Calculated properties

[PET-OMat-S (machine-learned potential)] Sc4CPb2 (space group I4/mmm, No. 139): formation energy = -0.63 eV per atom
[SCAN+rVV10] NbS3-I, (001) plane strained biaxially by -1.6%: theoretical band gap = 0.51 eV [experiment: unstrained NbS3 (P-1): band gap 1.0 eV (photoconduction edge)]
[BEEF-vdW] N (space group C2/c, No. 15), at 2 GPa: theoretical smallest direct gap = 7.274 eV [experiment: N2 (Pa-3): optical gap 8.5 eV (film, 6 K, VUV absorption)]
[MACE-MPA-0 (machine-learned potential)] Cr7Ga3 (space group C2/m, No. 12): volume = 13.0 Å³ per atom
[CHGNet 0.3.0 (machine-learned potential)] Ca2FePbO6 (space group I4/m, No. 87) (remark: not the ground state): volume = 12.9 Å³ per atom
[rev-vdW-DF2] Zr3Te2 (space group I4/mmm), -1.5% biaxial strain in the (001) plane: volume = 24.7 Å³ per atom
[LDA] C12H18Cd2Cl4N6S2 (space group P-1, No. 2): theoretical smallest direct gap = 3.125 eV
[PET-OMat-S (machine-learned potential)] ScIn3S6 (space group R-3, No. 148), (10-10) in-plane biaxial strain of +1%, no out-of-plane cell relaxation: energy relative to the unstrained cell = 2.163 meV/atom, mean in-plane stress, positive in tension = 1.510 GPa
[PBEsol] Ba2CaAs2 (space group Ibam, No. 72): formation energy = -1.10 eV per atom
[BLYP] SrPbF6 (space group R-3) (remark: doubtful: it includes the strain energy of another functional's geometry): formation energy = -2.78 eV per atom
[rMGGAC] MgAg2Cd (space group P4/mmm, No. 123): density of states within about 0.2 eV of the Fermi level = 0.269 states/eV per atom
[HSE06] CoRh4Ni2Cu (space group P4mm, No. 99) (remark: doubtful): volume = 12.9 Å³ per atom
[LDA] PbGe3S4 (space group Pmmm, No. 47) (remark: doubtful: it includes the strain energy of another functional's geometry): formation energy = -0.38 eV per atom
[PBEsol] Pb4CdTe5 (space group Immm, No. 71): formation energy = -0.34 eV per atom
[r2SCAN] ScAg2O4 (space group I41/a, No. 88), under uniaxial strain of +1.5% in the [001] direction: lattice constant a = 5.719 Å, lattice constant c = 9.960 Å, density = 6.622 g/cm³, mean distance to the nearest neighbour = 2.082 Å, shortest distance from O to its first shell of neighbours = 2.061 Å, longest distance from O to its first shell of neighbours = 2.368 Å
[HSE06] URh2Ge2 (space group Fmmm, No. 69): formation energy = -0.99 eV per atom